Calculated properties

crystal, space group, case, theory, remark, longitudinal speed of sound in a polycrystal [km/s], transverse speed of sound in a polycrystal [km/s], elastic Debye temperature [K], experiment
orthorhombic GeSc2Ti, Cmcm, -, GGA-PBEsol, doubtful: it relaxed to a cell whose proportions differ from the given one's by over 8%, 5.295, 2.614, 331.7, -
cubic BIn2Pd6, Fm-3m, -, PET-MAD-S 1.6 (machine-learned potential), -, 4.534, 2.209, 298.7, -
MgCoAl4O8, F-43m, -, MACE-MPA-0 (machine-learned potential), -, 8.952, 4.898, 761.5, -
cubic gallium(III) phosphide, Pa-3, cell parameters taken from GaAs, PET-OMAD-S (machine-learned potential), -, 5.078, 3.418, 403.4, "unstrained GaP (F-43m): longitudinal speed of sound = 6.32 km/s (298 K), transverse speed of sound = 3.75 km/s, Debye temperature = 446 K (300 K)"
HfZrAg, I4mm, -, N12, -, 4.153, 2.162, 263.2, -
NaCl-type indium(III) arsenide, -, -, PET-OMAD-S (machine-learned potential), -, 3.858, 1.941, 229.1, "InAs (F-43m): longitudinal speed of sound = 4.28 km/s, transverse speed of sound = 2.35 km/s, Debye temperature = 249 K (bulk value)"
trigonal Ni2Pt, P-3m1, cell parameters taken from Ir2Pt, GGA-PBEsol, -, 3.748, 2.147, 291.9, -
cubic perovskite BZO, -, -, SevenNet-l3i5 (machine-learned potential), -, 6.690, 3.853, 511.8, "Debye temperature = 544 K (from elastic constants, ultrasonic pulse echo)"